Simulation summary

* ScAu2NiO4 (P-3m1, trigonal): GGA-PBE (remark: not the ground state) formation energy -1.4 eV per atom
* In4Ga2P3Sb3 (P3m1, trigonal): GGA-PBE volume 30 Å³ per atom
* Al2SeS, sheet: GGA-PBE (remark: doubtful) ionization energy 6.0 eV
* YGa6InN8 (C2/m), at 12 GPa: GGA-PBE density of states within about 0.4 eV of the Fermi level 0.032 states/eV per atom
* V2WN3 (P-62c, hexagonal): PET-OMAD-S (machine-learned potential) elastic constant C44 232.1 GPa, Poisson's ratio (Hill average) 0.224, longitudinal speed of sound in a polycrystal 7.929 km/s, transverse speed of sound in a polycrystal 4.728 km/s, elastic Debye temperature 750.1 K
* palladium (Pd): GGA-PBE density of states within about 0.2 eV of the Fermi level 2.241 states/eV per atom, mean Fermi velocity 2.798 10⁵ m/s, shear modulus (Hill average) 45.78 GPa, Young's modulus (Hill average) 126.2 GPa, Poisson's ratio (Hill average) 0.378, longitudinal speed of sound in a polycrystal 4.518 km/s; vs experiment: shear modulus = 43 GPa (polycrystal, coarse-grained, fully dense), Young's modulus = 117 GPa (99.5% purity), Poisson's ratio = 0.39 (polycrystal, 295 K), longitudinal speed of sound = 4.64 km/s (cubic, 0 K)
* NbAg (Pm-3m, cubic): GGA-PBEsol formation energy 0.5 eV per atom
* ZrNbCN (P4/mmm, tetragonal): LDA+SOC computed band gap 0.0 eV
* Fe2PtPd (Cmmm, orthorhombic), under 6 GPa: r2SCAN meta-GGA density of states within about 0.2 eV of the Fermi level 0.565 states/eV per atom, mean Fermi velocity 4.942 10⁵ m/s, spin polarisation near the Fermi level -49.44 %, largest spin moment on one atom 3.136 μB
* Nb2CN (P4/nmm, tetragonal), +4.5% strain along the [001] axis, no transverse cell relaxation: GGA-PBE mean distance to the nearest neighbour 2.220 Å, shortest distance from N to its first shell of neighbours 2.226 Å, longest distance from N to its first shell of neighbours 2.485 Å
* LaRu3As2 (P6/mmm, hexagonal): MACE-MPA-0 (machine-learned potential) elastic constant C44 65.08 GPa, Poisson's ratio (Hill average) 0.294, longitudinal speed of sound in a polycrystal 5.237 km/s, transverse speed of sound in a polycrystal 2.826 km/s, elastic Debye temperature 360.0 K
* AuGd (Pm-3m): DFT-LDA volume 22 Å³ per atom; vs experiment: volume = 23.19 Å³/atom (diffraction)